formula	space group	case	method	remark	result	experimental value
Na2In2SiGe3O12	P1	-	r²SCAN	-	formation energy -2.09 eV/atom	-
Pb8Si7C	#160	-	PBEsol	-	DOS within ~0.4 eV of EF 0.234 states/eV per atom; shear modulus (VRH average) 20.30 GPa; Hill-averaged Young's modulus 53.50 GPa; stiffness matrix element C11 78.31 GPa; stiffness matrix element C12 31.34 GPa; stiffness matrix element C13 33.10 GPa	-
KNa2P	Pmmn	-	r²SCAN0	-	atomic volume 27.7 Å³ per atom	-
NbZr2TiN2	Amm2	-	LAK	doubtful: it includes the strain energy of another functional's geometry	formation energy -1.21 eV/atom	-
Cd4Zn2Se2Te3S	P1	+1% biaxial strain in the (100) plane	TM	-	calculated smallest direct gap 0.931 eV	-
half-Heusler TiPtGe	#216	-0.8% biaxial strain parallel to (001)	PET-OMat-S (machine-learned potential)	-	atomic volume 17.8 Å³ per atom	-
WVCSi	#25	-	LDA+SOC	doubtful: it includes the strain energy of another functional's geometry	formation energy -0.09 eV/atom	-
BaMn2Bi2	#139	under 2 GPa	r²SCAN	-	maximum atom-resolved spin moment 4.323 μB	BaMn2Bi2 (ThCr2Si2-type, I4/mmm) at ambient pressure: ordered moment 3.83 μB (single crystal, for Mn, 4 K, single-crystal neutron diffraction)
ZrGa7	#225	-	PBEsol	without LO-TO splitting	highest Γ-point phonon frequency 216 cm-1	-
Cs2OsZnC6N6	#225	-	DD-r²SCANH	-	calculated energy band gap 6.87 eV	-
InGa2AlP4	#12	lattice parameters set to InGa2AlAs4 values	r²SCAN	without LO-TO splitting	highest Γ-point phonon frequency 351 cm-1	-
TiRuNiAl	#216	-	HISS	-	atomic volume 13.0 Å³ per atom	-
Mo3Si2	#127	-	LDA	-	formation energy -0.31 eV/atom	-
KTlI2	#160	under uniaxial strain of +4.5% in the [11-20] direction, other dimensions fixed	DD-RSH-CAM	-	calculated smallest direct gap 4.597 eV	-
ordered BeS0.5Se0.5	#122	under 10 GPa	PBEsol	without LO-TO splitting	highest Γ-point phonon frequency 701 cm-1	-
Al3PAsSb	#20	-	PBEsol	-	mh* (harmonic average over directions) 0.288 m_0; shear modulus (VRH average) 37.00 GPa; Hill-averaged Young's modulus 94.19 GPa; Poisson's ratio (Hill) 0.273; Vickers hardness (empirical model) 5.587 GPa	-
MgPd5Al4	#123	-	PBEsol	-	stiffness matrix element C33 167.4 GPa; stiffness matrix element C44 78.12 GPa; Poisson's ratio (Hill) 0.353; aggregate compressional wave velocity VP 5.213 km/s; polycrystalline shear wave velocity 2.483 km/s; Debye temperature from elastic constants 341.6 K	-
HgZn3S3Te	#160	-	HSE06	-	formation energy -0.65 eV/atom	-
ZrNb3C4	Pm-3m	-	HSE06	-	lowest zone-center optical phonon frequency (negative if imaginary) 216.2 cm-1	-
ordered AlP0.25As0.75	#25	under uniaxial strain of -3% in the [001] direction	GFN1-xTB (tight binding)	-	atomic volume 21.4 Å³ per atom	-
Ba2AgP	#166	-	LDA	doubtful: it includes the strain energy of another functional's geometry	formation energy -0.56 eV/atom	-
LaBr2I	#63	-	PBEsol	-	mh* (harmonic average over directions) 0.705 m_0; shear modulus (VRH average) 10.13 GPa; Hill-averaged Young's modulus 25.01 GPa; Poisson's ratio (Hill) 0.234; aggregate compressional wave velocity VP 2.319 km/s; polycrystalline shear wave velocity 1.366 km/s	-
YC2	Cmmm	-	BEEF-vdW	doubtful: the cells may differ in a second way, such as a distortion that only some of them made, so their differences needn't come from the stated change	atomic volume 11.1 Å³ per atom	YC2 (I4/mmm): volume 13.95 Å³/atom (diffraction)
Ga4NAs3	#25	-	PBEsol	-	DOS within ~0.2 eV of EF 0.038 states/eV per atom	-